Calculations on Ge2 Ir1 Pt3 Si2 in No. 6 with LDA (VWN) yield a density of states within about 0.2 eV of the Fermi level of 0.252 states/eV per atom.
With AM05, we obtain for Co1 Si1 V1 in No. 216 an energy of formation of -0.60 eV per atom.
Calculations on hexagonal BN with MS2 (remark: doubtful: it includes the strain energy of another functional's geometry) yield an energy of formation of -1.31 eV per atom. In the lab, it shows a formation enthalpy of -60.7 kcal/mol (hexagonal, 298 K, combustion calorimetry).
Calculations on Ga2 Ni1 Zn1 in No. 164 with PBEsol yield a bulk modulus of 78 GPa.
Calculations on P1 Se1 in No. 164 (ε_[11-20] = +1.5%, uniaxial) with PET-OMat-S+D3(BJ) (machine-learned potential) yield a volume of 19.6 Å³ per atom.
Calculations on wurtzite Si0.5Ge0.5 in No. 186 (ε_biax = +1% in the (0001) plane) with PBEsol (remark: doubtful: the gap is so narrow that the bands may be inverted) yield a hole mass (harmonic mean over directions) of 0.161 m_e.
With PBEsol, we obtain for Br12 Cs4 Pb3 Sn1 in No. 229 a volume of 40.0 Å³ per atom.
Calculations on La1 Na1 O6 Zr2 in No. 225 with LDA yield a volume of 13.5 Å³ per atom.
Calculations on Hf1 O3 Pb1 in No. 74 with SevenNet-l3i5 (machine-learned potential) yield a volume of 14.2 Å³ per atom. When Hf1 O3 Pb1 (Pbam) is measured, the volume is 14.12 Å³/atom (diffraction).
Calculations on Hf2 Se3 Te3 Zr1 in No. 8 with PBE+D3(BJ) yield a shortest distance from Hf to its first shell of neighbours of 2.653 Å and a longest distance from Hf to its first shell of neighbours of 2.886 Å.
With PBE+U, we obtain for Fe2 Mn1 O8 Ta2 in No. 15 a largest spin moment on one atom of 4.630 μB.
Calculations on Ag3 Au1 in No. 65 (uniaxial ε_[001] = +3%, ε_⊥ = 0) with rSCAN (remark: doubtful) yield a mean Fermi velocity of 11.67 10⁵ m/s.
With PBE, we obtain for θ-Al2O3 (ε_[010] = +0.5%, uniaxial) a longest distance from Al to its first shell of neighbours of 2.029 Å and a mean transverse strain of -0.113 %.
With PET-OMAD-S (machine-learned potential), we obtain for Zn2SeTe in P-4m2 a shear modulus (Hill average) of 25.34 GPa, a Young's modulus (Hill average) of 65.92 GPa, an elastic constant C11 of 98.26 GPa, an elastic constant C12 of 24.35 GPa, an elastic constant C13 of 43.66 GPa and an elastic constant C33 of 76.49 GPa.
Calculations on As1 In1 Mn2 O6 in No. 63 with PBE+U yield an energy of formation of -1.81 eV per atom.
With LDA, we obtain for a sheet of Hf2ZrS2Se4 (+2.25% uniaxial strain in its plane, at right angles to a shortest lattice vector) a hole mass (harmonic mean over directions) of 0.189 m_e.